First-principles data

Formula & Symmetry & System & Method & Volume [Å³/atom] & experiment \\
\hline
alpha-CF$_4$ & C2/c & +1.5% biaxial strain in the (001) plane & r2SCAN+D3(BJ) & 12.9 & unstrained CF4 (C2/c): volume = 13.28 Å³/atom (diffraction) \\